{"formula": "CrNbN2", "sg": "P4/mmm", "xc": "GGA-PBEsol", "DOS within ~0.4 eV of EF [states/eV per atom]": 0.460, "spin polarisation of the electronic states near the Fermi level [%]": 3.19, "largest local magnetic moment (spin contribution) [μ_B]": 2.060}
{"formula": "Zn3O4", "sg": "No. 227", "xc": "PBE+U", "DOS within ~0.4 eV of EF [states/eV per atom]": 0.839}
{"formula": "Ta3AlC2 MAX phase", "case": "+3% uniaxial strain along [0001]", "xc": "GGA-PBE", "DOS within ~0.4 eV of EF [states/eV per atom]": 0.174}
{"formula": "Nb4AlTe8", "sg": "No. 216", "xc": "rev-vdW-DF2", "remark": "doubtful", "DOS within ~0.4 eV of EF [states/eV per atom]": 0.544}
{"formula": "CuTe", "sg": "No. 194", "xc": "optB86b-vdW", "DOS within ~0.4 eV of EF [states/eV per atom]": 0.338}
{"formula": "ordered Sn1.5Ge0.5C", "sg": "No. 156", "xc": "LDA", "DOS within ~0.4 eV of EF [states/eV per atom]": 0.204}
{"formula": "ordered HfTa0.5Nb0.5C2", "sg": "No. 99", "xc": "GGA-PBE", "DOS within ~0.4 eV of EF [states/eV per atom]": 0.273}
{"formula": "Co3Ni2Si10", "sg": "No. 12", "xc": "LDA", "DOS within ~0.4 eV of EF [states/eV per atom]": 0.206}
{"formula": "Ti3AlC2", "sg": "No. 194", "xc": "r²SCAN", "DOS within ~0.4 eV of EF [states/eV per atom]": 0.297}
{"formula": "NiCo2S4", "sg": "Fd-3m", "case": "+0.75% biaxial strain in the (001) plane", "xc": "GGA-PBE", "DOS within ~0.4 eV of EF [states/eV per atom]": 0.549}
{"formula": "ordered PdTe0.5Se0.5", "sg": "No. 187", "xc": "r²SCAN+rVV10", "DOS within ~0.4 eV of EF [states/eV per atom]": 0.728}
{"formula": "Mn2Cd2N", "sg": "No. 65", "xc": "SCAN", "DOS within ~0.4 eV of EF [states/eV per atom]": 0.506, "largest local magnetic moment (spin contribution) [μ_B]": 3.693}
{"formula": "Fe3CuZn4", "sg": "No. 229", "xc": "LDA", "remark": "not the ground state", "DOS within ~0.4 eV of EF [states/eV per atom]": 1.159, "largest local magnetic moment (spin contribution) [μ_B]": 2.244}
{"formula": "LuBa2Cu3O6", "sg": "No. 123", "xc": "GGA-PBEsol", "DOS within ~0.4 eV of EF [states/eV per atom]": 0.380}
{"formula": "Fe2SiO4 spinel", "case": "+3% biaxial strain in the (001) plane, other dimensions held", "xc": "GGA-PBE", "DOS within ~0.4 eV of EF [states/eV per atom]": 0.463, "spin polarisation of the electronic states near the Fermi level [%]": -99.97, "largest local magnetic moment (spin contribution) [μ_B]": 3.596, "direction-averaged in-plane stress σip (positive for tension) [GPa]": 10.70, "observed": "unstrained Fe2SiO4 (fayalite, Pnma): ordered moment 3.83 μB (for Fe, 35 K, M2 site, neutron diffraction)"}
{"formula": "LaFe4P12", "sg": "Im-3", "xc": "GGA-PBE", "remark": "doubtful", "DOS within ~0.4 eV of EF [states/eV per atom]": 0.284}
{"formula": "Ga5SbSe2Te7", "sg": "P3m1", "xc": "rVV10", "DOS within ~0.4 eV of EF [states/eV per atom]": 0.448}
{"formula": "Mn3AgN", "sg": "P-4m2", "xc": "r²SCAN", "DOS within ~0.4 eV of EF [states/eV per atom]": 0.472, "largest local magnetic moment (spin contribution) [μ_B]": 3.675, "observed": "Mn3AgN (Pm-3m): ordered moment 3.1 μB (for Mn, at 4.2 K)"}
{"formula": "cubic Ti2C", "case": "+3% biaxial strain in the (001) plane", "xc": "r²SCAN", "DOS within ~0.4 eV of EF [states/eV per atom]": 0.532, "elastic strain energy [meV per atom]": 12.92, "direction-averaged in-plane stress σip (positive for tension) [GPa]": 5.141}
{"formula": "CaFe4O8", "sg": "No. 166", "xc": "GGA-PBE", "DOS within ~0.4 eV of EF [states/eV per atom]": 0.652, "spin polarisation of the electronic states near the Fermi level [%]": -99.50, "largest local magnetic moment (spin contribution) [μ_B]": 1.433}
{"formula": "Au5Ni3Sn8", "sg": "No. 164", "xc": "GGA-PBE", "DOS within ~0.4 eV of EF [states/eV per atom]": 0.409}
{"formula": "Ta2NbWO8", "sg": "No. 12", "case": "+1.2% biaxial strain in the (001) plane", "xc": "GGA-PBE", "DOS within ~0.4 eV of EF [states/eV per atom]": 0.477, "elastic strain energy [meV per atom]": 2.687, "direction-averaged in-plane stress σip (positive for tension) [GPa]": 3.201}
{"formula": "Ba3Sn2Te7", "sg": "No. 139", "case": "at 1 GPa", "xc": "GGA-PBEsol", "remark": "doubtful", "DOS within ~0.4 eV of EF [states/eV per atom]": 0.339}
{"formula": "Ti3CN2", "sg": "C2/m", "case": "Immm order", "xc": "GGA-PBEsol", "DOS within ~0.4 eV of EF [states/eV per atom]": 0.342, "relative energy E_rel (reference: C2/c ordering) [meV per atom]": 1.210}